Simulation summary

CaSn₂ (P3̄m1, #164), +4.5% [112̄0] uniaxial strain by optPBE-vdW (remark: without LO-TO splitting) -> ω_max(Γ) 152 1/cm
In₇P₂Sb₅ (R3m, #160) by PET-MAD-S 1.6+D3(BJ) (machine-learned potential) (remark: without LO-TO splitting) -> ω_max(Γ) 312 1/cm
AlLaSn (P6̄m2, #187) by HISS (remark: without LO-TO splitting) -> ω_max(Γ) 326 1/cm
zinc-blende BeS (F4̄3m, #216), under biaxial strain of +2% in the (110) plane by GGA-PBEsol (remark: without LO-TO splitting) -> ω_max(Γ) 562 1/cm
NiAs-type SnCu (P63/mmc), +1.5% shear strain between [0001] and [11-20] by PET-OMAD-S (machine-learned potential) (remark: without LO-TO splitting) -> ω_max(Γ) 232 1/cm
AsCa₂Ge₄P₃ (Pm, #6), shear strain of +4.5% between the [010] and [001] directions by rVV10 (remark: without LO-TO splitting) -> ω_max(Γ) 296 1/cm
PbSeTe₄Zn₄ (R3m, #160) by r²SCAN (remark: without LO-TO splitting) -> ω_max(Γ) 204 1/cm
GaInS₂Se (Cmc2₁, #36), uniaxial [010] strain of -2.25%, laterally clamped by DFT-LDA (remark: without LO-TO splitting) -> ω_max(Γ) 387 1/cm
theta-Al₂O₃, +2.4% [100] uniaxial strain by r²SCAN (remark: without LO-TO splitting) -> ω_max(Γ) 849 1/cm [observed: unstrained Al2O3 (corundum, R-3c): highest zone-centre phonon = 751 cm⁻¹ (ceramic, Raman backscattering)]
Cd₂HgSSe₃Zn (Pmm2, #25) by PET-MAD-S 1.6 (machine-learned potential) (remark: without LO-TO splitting) -> ω_max(Γ) 266 1/cm
fluorite CaF₂, -2.25% [111] uniaxial strain by GGA-PBEsol (remark: without LO-TO splitting) -> ω_max(Γ) 328 1/cm [observed: unstrained CaF2 (fluorite, Fm-3m): highest zone-centre phonon = 320 cm⁻¹ (Raman spectroscopy)]
B11 AgTi (P4/nmm, #129), uniaxial [110] strain of +2.4%, laterally clamped by HSE (remark: without LO-TO splitting) -> ω_max(Γ) 310 1/cm
Al₂Ge₂O₇ (C2/m, #12) by SevenNet-l3i5 (machine-learned potential) (remark: without LO-TO splitting) -> ω_max(Γ) 1054 1/cm
O₂Sc (P1̄, #2), +3% [001] uniaxial strain by r²SCAN (remark: without LO-TO splitting) -> ω_max(Γ) 1072 1/cm
Mg₂STe (Pmn2₁, #31), P = 1.5 GPa by GGA-PBEsol (remark: without LO-TO splitting) -> ω_max(Γ) 349 1/cm
Na2CdGeTe2Se2 (C2), on the lattice of Ag2CdGeTe2Se2 by GGA-PBEsol (remark: without LO-TO splitting) -> ω_max(Γ) 283 1/cm
Cu7Si (Fm-3m), +0.5% uniaxial strain along [110] by GFN1-xTB (tight binding) (remark: without LO-TO splitting) -> ω_max(Γ) 165 1/cm
B₆Hf₂Si (P6/mmm, #191) by HSE (remark: without LO-TO splitting) -> ω_max(Γ) 915 1/cm
Sr2Ga3Al (Cm) by GGA-PBEsol (remark: without LO-TO splitting) -> ω_max(Γ) 261 1/cm
AuF₆Rb (R3̄m, #166), in the unit cell of CsAuF₆ by HSE (remark: without LO-TO splitting) -> ω_max(Γ) 636 1/cm
AgPdRhZn (F4̄3m, #216) by HSE (remark: without LO-TO splitting) -> ω_max(Γ) 197 1/cm
Al₂N₂Ti₃V (P3m1, #156) by GGA-PBEsol (remark: without LO-TO splitting) -> ω_max(Γ) 628 1/cm
LaNaOSe (P4/nmm, #129) by r²SCAN (remark: without LO-TO splitting) -> ω_max(Γ) 457 1/cm
Y4PAsBi2 (P2/m) by PET-OMat-S (machine-learned potential) (remark: without LO-TO splitting) -> ω_max(Γ) 240 1/cm
RuO2 (P42/mnm), -2.25% biaxial strain in the (001) plane, other dimensions held by HSE (remark: without LO-TO splitting) -> ω_max(Γ) 798 1/cm [observed: unstrained RuO2 (rutile, P42/mnm): highest zone-centre phonon = 716 cm⁻¹ (single crystal, B2g, highest of Raman-active modes only, Raman scattering)]
Al₂CsRbS₄ (C2, #5), -3% [010] uniaxial strain by r²SCAN (remark: without LO-TO splitting) -> ω_max(Γ) 528 1/cm
AgCuMgSnTe₄ (I4̄, #82), uniaxial [001] strain of +2%, laterally clamped by GGA-PBEsol (remark: without LO-TO splitting) -> ω_max(Γ) 247 1/cm
BeCd2Hg3Te6 (P3m1) by PET-MAD-S 1.6+D3(BJ) (machine-learned potential) (remark: without LO-TO splitting) -> ω_max(Γ) 468 1/cm
Sc₂ZnZr₃ (P4/mmm, #123) by GGA-PBEsol (remark: without LO-TO splitting) -> ω_max(Γ) 190 1/cm
Zn2SiO4-III (Pnma), +1.5% shear strain between [001] and [010] by PET-OMat-S+D3(BJ) (machine-learned potential) (remark: without LO-TO splitting) -> ω_max(Γ) 992 1/cm
C₄HfNbSi₂ (P3m1, #156) by GGA-PBEsol (remark: without LO-TO splitting) -> ω_max(Γ) 803 1/cm
InO₄Rb₂Tl (P2/m, #10) by GGA-PBEsol (remark: without LO-TO splitting) -> ω_max(Γ) 448 1/cm